DFT results

- Cu2Al intermetallic [Cmc2_1, No. 36]: r²SCAN DOS near EF (about ±0.2 eV) 0.285 states/eV per atom
- NbTa intermetallic [Cmmm, No. 65], on the lattice of NbMo: HSE06 DOS near EF (about ±0.2 eV) 1.080 states/eV per atom, ⟨vF⟩ 6.620 10⁵ m/s
- PdAu2In intermetallic [P4/mmm, No. 123]: vdW-DF-C09 minimum optical phonon frequency ω_min at the Γ point (imaginary modes negative) 80.63 cm⁻¹
- Bi1 Mg1 P1 Si1 [I2_12_12_1, No. 24]: AM05 minimum optical phonon frequency ω_min at the Γ point (imaginary modes negative) 44.64 cm⁻¹
- Al1 As1 In1 P1 [Pmm2, No. 25], on the lattice of InGaPAs: M06-SX calculated bandgap 1.77 eV
- BaCaMo2O8 (barium calcium molybdenum oxide) [I-4, No. 82]: r²SCAN (remark: doubtful) me* 2.40 m_0
- Ta2Nb intermetallic [P4/nmm, No. 129]: HSE06 cell volume per atom 17.9 A^3/atom
- V5Ru intermetallic [Cmmm, No. 65]: LDA DOS near EF (about ±0.2 eV) 0.964 states/eV per atom
- diindium trioxide [C2/m, No. 12], -3% uniaxial strain along [100]: PBEsol minimum optical phonon frequency ω_min at the Γ point (imaginary modes negative) 58.24 cm⁻¹
- N2 O1 Ta1 Y1 [Fmm2, No. 42], on the lattice of LaTaN2O: r²SCAN calculated minimum direct band gap 2.172 eV; vs measured: unstrained N2 O1 Ta1 Y1 (alloy, Pnma): band gap 2.1 eV (diffuse reflectance)
- orthorhombic platinum monogermanide: HSE06 calculated bandgap 0.00 eV; vs measured: band gap 0 eV (a metal, no gap)
- Pd7In intermetallic [I4/mmm, No. 139], +3% uniaxial strain along [100], other dimensions held: HSE06 DOS near EF (about ±0.2 eV) 0.781 states/eV per atom, ΔE vs. the undeformed cell 7.227 meV per atom, uniaxial normal stress (compression negative) 4.682 GPa